DFT results

BBr3 (P63/m), at 8 GPa
functional: HSE06+D3
theoretical smallest direct gap: 4.212 eV
shear modulus (Hill average): 20.83 GPa
Young's modulus (Hill average): 53.92 GPa
elastic constant C11: 88.21 GPa
elastic constant C12: 26.97 GPa
elastic constant C13: 25.09 GPa

In4Al3Sb7 (R3m), R3m atomic arrangement with 43% mixed pairs
functional: HSE
theoretical smallest direct gap: 1.007 eV
energy relative to the R3m order with 29% unlike pairs: -0.706 meV/atom

3R-AgGaO2, (0001) biaxial strain, ε = +0.75%
functional: TPSSh
theoretical smallest direct gap: 2.781 eV
energy relative to the unstrained cell: 1.041 meV/atom
mean in-plane stress, positive in tension: 2.239 GPa
measured: unstrained AgGaO2 (β, Pna21): band gap 2.1 eV

MgO (Fm-3m)
functional: GW (G₀W₀@HSE06)
theoretical smallest direct gap: 8.196 eV
measured: band gap 7.7 eV (rock salt)

Ba2ZnO3 (Immm), under uniaxial strain of -1% in the [100] direction
functional: evGW0@r2SCAN
theoretical smallest direct gap: 2.175 eV

MgPb2Zn3Te6 (P3m1), on the lattice of MgHg2Zn3Te6
functional: HSE
theoretical smallest direct gap: 1.263 eV
hole mass (harmonic mean over directions): 0.400 m_e

HgZnSe2 (Pmc21)
functional: HSE
theoretical smallest direct gap: 0.934 eV
hole mass (harmonic mean over directions): 0.209 m_e

NaLi2IrH6 (P-3m1)
functional: HSE
theoretical smallest direct gap: 4.737 eV

GaAl5P5As (P3m1)
functional: HSE
theoretical smallest direct gap: 2.712 eV

GaBP2 (P3m1), +1.6% equibiaxial strain in (11-20), other strain components zero
functional: evGW0@r2SCAN
theoretical smallest direct gap: 1.387 eV

S (Cmcm), at 3 GPa
functional: HSEsol
theoretical smallest direct gap: 1.576 eV

C6H6N2O4S (Cc), at 4.5 GPa
functional: DFT-LDA
theoretical smallest direct gap: 2.377 eV

B1 YN, (110) biaxial strain, ε = -1.6%
functional: HSE
theoretical smallest direct gap: 1.407 eV
energy relative to the unstrained cell: 9.603 meV/atom
mean in-plane stress, positive in tension: -6.627 GPa
measured: unstrained YN (Fm-3m): smallest direct gap 1.45 eV (powder, optical absorption edge)

ZnIn2CdF6 (P4/mmm), at 3 GPa
functional: vdW-DF-cx
theoretical smallest direct gap: 2.951 eV

Ga2Al2AsSb3 (C2)
functional: LAK
theoretical smallest direct gap: 1.341 eV

Li6UO6 (R-3m)
functional: TASK
theoretical smallest direct gap: 2.625 eV

NaGeBiTe3 (P3m1), under uniaxial strain of +2% in the [0001] direction
functional: GGA-PBEsol
theoretical smallest direct gap: 1.134 eV

Pb2MgZnSe4 (Pm), with the lattice vectors of Pb2CdZnSe4
functional: B1WC
theoretical smallest direct gap: 2.592 eV

Ge2ZrTiO6 (Pm)
functional: SOGGA11-X
theoretical smallest direct gap: 5.897 eV

2H-ZnS, (11-20) biaxial strain, ε = -3%
functional: GGA-PBEsol
theoretical smallest direct gap: 2.248 eV
measured: unstrained ZnS (2H, P63mc): band gap 3.91 eV (2 K, gap at Gamma)

CsNa2P (Fm-3m)
functional: GW (G₀W₀@PBE)
theoretical smallest direct gap: 1.782 eV

CSe2 (P42/mnm), at 4.5 GPa
functional: PBEsol+D3(BJ)+SOC
theoretical smallest direct gap: 1.418 eV

Al6P3AsSb2 (P3m1), with the lattice vectors of Ga6P3AsSb2
functional: GW (G₀W₀@HSE06)
theoretical smallest direct gap: 1.704 eV

Sb2Se2S (R3m)
functional: TASK
theoretical smallest direct gap: 0.728 eV
measured: Sb2Se2S (alloy, Pnma): band gap 1.25 eV (nanostructure, optical absorption)

1T-PtS2, +3.38% [1-100]/[0001] shear strain
functional: rVV10
theoretical smallest direct gap: 0.597 eV

SnGeSTe (Pm), uniaxially strained by +3% along [010], zero transverse strain
functional: HSE
theoretical smallest direct gap: 1.075 eV
hole mass (harmonic mean over directions): 0.266 m_e

HfZrSi2C4 (P3m1), (0001) biaxial strain, ε = +3%
functional: HSE
theoretical smallest direct gap: 1.779 eV
median energy of the optical transitions: 5.176 eV

C8H6N2S6 (P21/c), at 1 GPa
functional: rVV10
theoretical smallest direct gap: 0.526 eV

LuOF (R-3m)
functional: HSE
theoretical smallest direct gap: 7.059 eV

C16H22Br6F2N2Pb (P-1)
functional: BEEF-vdW
theoretical smallest direct gap: 0.943 eV

C2H12F6N2Si (C2/c)
functional: rVV10
theoretical smallest direct gap: 6.703 eV

Ag2CdSTe (P3m1)
functional: HSE
theoretical smallest direct gap: 0.632 eV